{"formula": "rhombohedral La₃YO₆", "sg": "No. 148", "case": "(213̄4) slab", "xc": "DFT (r2SCAN)", "ionization energy [eV]": 4.26}
{"formula": "monoclinic RbCr₃O₈", "sg": "No. 12", "xc": "hybrid DFT (HSE06)", "magnetic moment [μB per atom]": 0.00}
{"formula": "hexagonal perovskite barium nickelate", "measured": "volume 13.20 Å³/atom (diffraction)", "xc": "the RPA on the volume (on r²SCAN's orbitals)", "volume by the RPA [Å³ per atom]": 13.21}
{"formula": "tetragonal CaAg₉Al₂", "sg": "No. 141", "case": "(210) slab", "xc": "DFT (r2SCAN)", "work function [eV]": 4.17}
{"formula": "RbLa(SeO3)2", "sg": "C2/c", "case": "(22-1) surface", "xc": "r²SCAN+rVV10", "remark": "perhaps lowered by a distortion", "surface energy [J/m²]": 0.48}
{"formula": "monoclinic Cu₂CdSnTeSe₃", "sg": "No. 8", "xc": "r²SCAN+rVV10", "formation energy [eV per atom]": -0.38}
{"formula": "Li2NiGe2", "sg": "P4/mbm", "xc": "DFT (r2SCAN)", "volume [Å³ per atom]": 15.3}
{"formula": "cubic Ti₃TaC₄", "sg": "No. 221", "xc": "DFT (r2SCAN)", "density [g/cm³]": 7.43, "energy above competing phases [meV/atom]": 0, "cohesive energy [eV/atom]": 7.52, "states at Fermi level [per eV per atom]": 0.21}
{"formula": "monoclinic Li₄SeO₅", "sg": "No. 15", "xc": "hybrid DFT (HSE06)", "volume [Å³ per atom]": 9.6}
{"formula": "perovskite YTiO3", "sg": "Pnma", "xc": "DFT (r2SCAN)", "formation energy [eV per atom]": -3.53}
{"formula": "orthorhombic FeOCl (ferric oxychloride)", "sg": "No. 59", "xc": "the RPA on the spins' coupling (on r²SCAN+U's orbitals)", "lead of parallel spins by the RPA [meV per magnetic atom]": -108}
{"formula": "Mg3ZnS4", "sg": "P-43m", "xc": "TASK", "computed excess of the least direct gap over the band gap in TASK [eV]": 0.00}